Experiment gives Ca2In (Pnma) a volume of 32.53 Å³/atom (diffraction). HSE06 predicts that Ca2In [Cmcm, orthorhombic] (remark: doubtful: the cell's symmetry or starting geometry may have kept it from a lower structure) has a cell volume per atom of 33.7 Å³ per atom.

MACE-MPA-0 (machine-learned potential) gives W5Mn3 [I4/mmm] a B_0 of 234 GPa.

r2SCAN gives Ga2TeSe2 [P1, triclinic] ((001)-plane biaxial strain: -2.4%) a longest Se–neighbour distance in the first coordination sphere of 2.478 angstrom and a relative change in the (001) interplanar spacing of 0.709 %.

WC gives CaAuZn2Ge [I4mm, tetragonal] an E_form of -0.48 eV/atom.